Computed values

formula	space group	system	expt.	functional	remark	result
ordered InAs<sub>0.8</sub>Sb<sub>0.2</sub>	R3m, rhombohedral	-	-	GGA-PBEsol	-	elastic stiffness coefficient c<sub>44</sub> 21.65 GPa; Poisson's ratio from the Hill-averaged bulk and shear moduli 0.302; empirical-model Hv 3.603 GPa; longitudinal sound speed in the polycrystalline material 3.870 km/s; transverse sound velocity v<sub>t</sub> of the polycrystalline aggregate 2.062 km/s; Debye characteristic temperature from elastic data 222.1 K
Ti<sub>2</sub>PtN	R-3m, rhombohedral	-	-	r2SCAN+SOC	-	E<sub>f</sub> -1.40 eV per atom
MnHfF<sub>6</sub>	Fm-3m, cubic	-	-	DD-r2SCANH	-	magnetic moment 0.62 μ_B/atom
NiSnF<sub>6</sub>	R-3, rhombohedral	under uniaxial strain of -2% in the [0001] direction	-	HSE	without LO-TO splitting	maximum zone-center phonon frequency (no LO-TO splitting) 640 cm⁻¹
wurtzite GaN	P63mc	+3% biaxial strain in the (11-20) plane, other dimensions held	-	Tersoff (force field)	-	strain energy per atom 28.87 meV/atom; avg. in-plane stress (+ = tension) 12.69 GPa
FePt	P4/nmm, tetragonal	-	FePt (P4/mmm): volume 13.70 Å³/atom (diffraction)	HSE	doubtful: it relaxed to a cell whose proportions differ from the given one's by over 8%	atomic volume 14.1 A^3/atom
Lu4S3O4	Amm2	-	-	RS-DDH	-	calculated lowest direct bandgap 3.098 eV
CsPbBr3	R-3c	+1.5% biaxial strain in the (0001) plane	-	MACE-MPA-0+D3(BJ) (machine-learned potential)	without LO-TO splitting	maximum zone-center phonon frequency (no LO-TO splitting) 150 cm⁻¹
Li<sub>8</sub>Po<sub>3</sub>Te	Pm-3m, cubic	-	-	r²SCAN	-	ε<sub>s</sub> 8.7
MoAlSi	P3<sub>2</sub>12, trigonal	-	-	r²SCAN	-	atomic volume 14.2 A^3/atom
CdCN<sub>2</sub>	I-42d, tetragonal	(100)-plane biaxial strain: -0.75%	-	PET-OMAD-S+D3(BJ) (machine-learned potential)	-	frequency of the lowest Γ-point optical mode (negative values denote imaginary frequencies) 20.36 cm⁻¹
BeHg<sub>3</sub>Se<sub>2</sub>Te<sub>2</sub>	Pmm2, orthorhombic	-	-	HSE	-	calculated bandgap energy 0.30 eV
TaRh<sub>2</sub>	Cmcm, orthorhombic	-	-	r2SCAN+SOC	-	E<sub>f</sub> -0.50 eV per atom
YHfInAl	P4mm	-	-	r²SCAN	-	volumetric mass density 7.713 g/cc; average nearest-neighbour interatomic distance 3.047 Å; lattice parameter a 3.169 Å; lattice parameter c 8.771 Å; mean distance between the hafnium site and the 8 closest atoms 3.048 Å
LaScIn<sub>2</sub>O<sub>6</sub>	R-3, rhombohedral	under uniaxial strain of -0.8% in the [11-20] direction	-	HSE	-	calculated lowest direct bandgap 4.549 eV
AgCd<sub>2</sub>InS<sub>4</sub>	I-42m, tetragonal	-	-	GGA-PBEsol	-	bulk modulus B 62 GPa
ordered CdSe<sub>0.6</sub>Te<sub>0.4</sub>	Imm2, orthorhombic	(010)-plane biaxial strain: +0.8%	-	HSE	-	frequency of the lowest Γ-point optical mode (negative values denote imaginary frequencies) 32.39 cm⁻¹
RuIrGa<sub>2</sub>	P4/mmm, tetragonal	-	-	GGA-PBEsol	-	directionally averaged resistivity–mean free path product 10.46 10⁻¹⁶ Ω m²; basal-plane ρλ 10.46 10⁻¹⁶ Ω m²; ρ × λ parallel to the c axis 10.48 10⁻¹⁶ Ω m²; Poisson's ratio from the Hill-averaged bulk and shear moduli 0.310; longitudinal sound speed in the polycrystalline material 5.315 km/s; transverse sound velocity v<sub>t</sub> of the polycrystalline aggregate 2.788 km/s
LaCo<sub>2</sub>NiCu<sub>2</sub>	Cccm, orthorhombic	-	-	r²SCAN	-	Co–neighbour distance averaged over the 8 closest atoms 2.509 Å
MgSe<sub>2</sub>	I4/mcm, tetragonal	-	-	r²SCAN	-	calculated bandgap energy 0.22 eV
Zr<sub>3</sub>Ti<sub>3</sub>Ge<sub>2</sub>Si	P-62m, hexagonal	-	-	HSE	-	DOS within ~0.2 eV of E<sub>F</sub> 0.429 states/eV per atom
ordered Ge<sub>0.5</sub>Si<sub>2.5</sub>N<sub>4</sub>	F-43m, cubic	under 2 GPa	-	HSE	-	calculated lowest direct bandgap 4.944 eV
TaW<sub>2</sub>Mo<sub>2</sub>	I4/mmm, tetragonal	-	-	MACE-MPA-0 (machine-learned potential)	without LO-TO splitting	maximum zone-center phonon frequency (no LO-TO splitting) 221 cm⁻¹
scheelite-type BaMoO<sub>4</sub>	-	-	volume 16.67 Å³/atom (298 K, diffraction)	PET-OMAD-S (machine-learned potential)	-	atomic volume 16.5 A^3/atom
ZnAs	Pbca	at 4 GPa	ZnAs (Pbca): a = 5.673, b = 7.275, c = 7.557 Å (300 K, diffraction, on the paper's own axes)	r²SCAN	-	lattice parameter a 5.576 Å; unit-cell parameter b 7.142 Å; lattice parameter c 7.428 Å; volumetric mass density 6.301 g/cc; average nearest-neighbour interatomic distance 2.419 Å; distance from arsenic to the closest atom in its first coordination shell 2.408 Å
Y<sub>2</sub>NS	R3m, rhombohedral	-	-	DFT-LDA	-	DOS within ~0.2 eV of E<sub>F</sub> 0.463 states/eV per atom; mean magnitude of the group velocity on the Fermi surface 3.671 10⁵ m/s
Zr<sub>2</sub>AuAl<sub>2</sub>	P4/mbm, tetragonal	-	-	r²SCAN	-	DOS within ~0.2 eV of E<sub>F</sub> 0.315 states/eV per atom
CaIn<sub>2</sub>S<sub>3</sub>O	Cm, monoclinic	-	-	r²SCAN	without LO-TO splitting	maximum zone-center phonon frequency (no LO-TO splitting) 466 cm⁻¹
Zn<sub>7</sub>S<sub>3</sub>Te<sub>4</sub>	Imm2, orthorhombic	strained +1.5% in shear between [001] and [100]	-	GGA-PBEsol	-	frequency of the lowest Γ-point optical mode (negative values denote imaginary frequencies) 36.57 cm⁻¹
hexagonal Pd<sub>2</sub>Ge	-	-	-	BEEF-vdW	-	atomic volume 15.7 A^3/atom
CsHS	P2<sub>1</sub>/m, monoclinic	-	-	r²SCAN	-	frequency of the lowest Γ-point optical mode (negative values denote imaginary frequencies) 21.52 cm⁻¹; average high-frequency dielectric constant 2.690; long-wavelength index of refraction (isotropic average) 1.640
ordered Pb<sub>2</sub>ZnSe<sub>0.5</sub>Te<sub>2.5</sub>	P3m1, trigonal	-	-	HSE	-	calculated bandgap energy 0.00 eV